Calculated properties

Task: estimate the DFT-HSE06 result for germanium incorporated on the aluminum sublattice ($\mathrm{Ge_{Al}}$) in AgAlSe$_2$O$_8$ [C2/m] (1 in 4) (remark: doubtful: it includes the strain energy of another functional's geometry).
Answer: substitution energy 6.2 eV

Task: estimate the BEEF-vdW result for a neutral native cadmium interstitial ($\mathrm{Cd_{i}}$) in MgCd$_4$Zn$_3$O$_8$ (magnesium cadmium zinc oxide) [P3m1] (48-atom cell, from the pure elements) (remark: doubtful: it includes the strain energy of another functional's geometry).
Answer: formation energy 2.9 eV

Task: estimate the HISS+SOC result for the (010) surface of Sc3PTe [P21/m] (7.8 Å film).
Answer: work function 3.4 eV

Q: What does N12 give for the (010) surface of UReB$_4$ (uranium rhenium boride) [Cmmm] (9.3 Å film) (remark: doubtful: it includes the strain energy of another functional's geometry)?
A: The surface energy is 3.2 J/m².

Task: estimate the DFT-HSE06 result for Mo substituting for Nb in NbNi5 [F-43m] (1 in 4).
Answer: density of states within about 0.4 eV of the Fermi level 0.481 states/eV per atom

Q: What does DFT-HSE06 give for Co substituting for Li (site 3 of 3) in β-Li3TaO4 [C2/c] (1 in 12)?
A: The computed widest gap near the Fermi level is 3.116 eV, the computed gap between filled and empty levels is 3.116 eV, the net spin moment of the cell is 2 μB and the largest spin moment on one atom is 1.991 μB.
As measured, undoped Li3TaO4 (C2/c) has a smallest direct gap of 4.85 eV (diffuse reflectance).

Q: What does DFT-HSE06 give for Ta$_3$TiC$_3$Si [Cm]?
A: The density of states within about 0.4 eV of the Fermi level is 0.256 states/eV per atom.

Q: What does DFT-HSE06 give for HfGeSi$_2$O$_8$ [Cmm2]?
A: The volume is 9 Å³ per atom.

Task: estimate the r2SCAN+SOC result for cadmium incorporated on the aluminum sublattice ($\mathrm{Cd_{Al}}$) in MoSi2-type Au$_2$Al (1 in 16).
Answer: density of states within about 0.4 eV of the Fermi level 0.251 states/eV per atom

Q: What does DFT-HSE06 give for the (100) surface of Ti$_2$CuH$_2$ (titanium copper hydride) [I4/mmm] (9.3 Å film)?
A: The density of states within about 0.2 eV of the Fermi level is 0.342 states/eV per atom.

Q: What does r2SCAN+SOC give for the (100) surface of La$_8$AgGa$_2$ intermetallic [C2/m] (18.1 Å film)?
A: The density of states within about 0.2 eV of the Fermi level is 1.127 states/eV per atom.

Q: What does HSE03 give for the (110) surface of TiNb$_2$Mo$_3$ intermetallic [P4/mmm] (4.5 Å film)?
A: The work function is 4.5 eV.

Task: estimate the PET-OMAD-S (machine-learned potential) result for SnGe$_{14}$Si [P3m1].
Answer: formation energy 0.0 eV per atom

Q: What does DFT-PBEsol give for platinum incorporated on the titanium sublattice ($\mathrm{Pt_{Ti}}$) (3-fold site) in Ti$_3$C$_2$Si MAX phase (1 in 24)?
A: The density of states within about 0.4 eV of the Fermi level is 0.332 states/eV per atom.

Task: estimate the r2SCAN-L result for the (10-10) surface of Fe2CoNi3 [P-3m1] (8.5 Å film).
Answer: net magnetic moment 1.5 μB per atom

Q: What does DFT (LDA) give for the (11$\bar{2}$0) surface of HgZn$_2$S$_3$ (mercury zinc sulfide) [R3m] (7.8 Å film)?
A: The electron affinity is 4.6 eV.

Task: estimate the DFT-HSE06 result for the (11$\bar{2}$0) surface of Mg$_2$HgZn$_2$Se$_5$ (magnesium mercury zinc selenide) [R3m] (6.2 Å film).
Answer: ionization potential 6.2 eV

Q: What does PET-MAD-S 1.6 (machine-learned potential) give for the (001) surface of Ta$_2$MoO$_6$ (tantalum molybdenum oxide) [P4$_2$/mnm] (8.5 Å film)?
A: The surface energy is 2.3 J/m².

Task: estimate the DFT-HSE06 result for the (110) surface of InGaAsSb [P222$_1$] (8.6 Å film) (remark: doubtful: it includes the strain energy of another functional's geometry).
Answer: surface energy 0.4 J/m²

Task: estimate the mTASK result for Sn substituting for Bi in Bi2MoO6 [P42/mnm] (12.5% Sn).
Answer: net spin moment of the cell 1 μB and largest spin moment on one atom 0.557 μB

Task: estimate the DFT-r2SCAN result for ZrSnS4 [Imma].
Answer: volume 24 Å³ per atom

Q: What does SevenNet-l3i5 (machine-learned potential) give for a neutral Fe-on-Ge antisite in Fe3Ge [Pm-3n] (32-atom cell, Ge-rich)?
A: The formation energy is 0.9 eV.

Q: What does rev-vdW-DF2 give for FeCoPI [Pmm2]?
A: The formation energy is -0.1 eV per atom.

Q: What does DFT-PBEsol give for a neutral O vacancy (next to 2 Fe and 2 Zr) in Fe2ZrO5 [Cmcm] (48-atom cell) (remark: doubtful: the moment doesn't fit the electron count, so bands are partly filled on this k-mesh)?
A: The net spin moment of the cell is 0.913 μB and the largest spin moment on one atom is 3.676 μB.

Q: What does HISS give for the (001) surface of Mg$_5$Pt$_2$ intermetallic [C2/c] (11.2 Å film)?
A: The computed band gap is 0.0 eV.

Task: estimate the DFT-r2SCAN result for a neutral titanium antisite on the molybdenum site ($\mathrm{Ti_{Mo}}$) (site 4 of 4) in TiNbMo$_6$ intermetallic [Amm2] (32-atom cell).
Answer: density of states within about 0.4 eV of the Fermi level 0.678 states/eV per atom

Task: estimate the DFT-r2SCAN result for the (010) surface of double perovskite Y$_2$CoMnO$_6$ (5.6 Å film).
Answer: largest spin moment on one atom 3.203 μB

Q: What does BEEF-vdW give for the (100) surface of Sr$_2$Ti$_2$Bi$_2$OF$_2$ [I4/mmm] (8.1 Å film)?
A: The work function is 2.9 eV.

Q: What does BLYP give for the (010) surface of BaLa$_5$Sb$_6$ (barium lanthanum antimonide) [C2/m] (6.9 Å film) (remark: doubtful: it includes the strain energy of another functional's geometry)?
A: The surface energy is 0.8 J/m².

Task: estimate the HSE06+D3(BJ) result for ZrV$_2$SnSe$_8$ (zirconium vanadium tin selenide) [P2/m].
Answer: largest spin moment on one atom 1.797 μB

Q: What does DFT (LDA) give for the (10$\bar{1}$1) surface of Au$_2$Sn$_3$ intermetallic [R$\bar{3}$c] (8.8 Å film) (remark: doubtful: it includes the strain energy of another functional's geometry)?
A: The surface energy is 0.6 J/m².

Task: estimate the DFT-PBEsol result for Fe7Si [I4/mmm].
Answer: lowest optical phonon at the zone centre (negative if imaginary) 186.0 cm⁻¹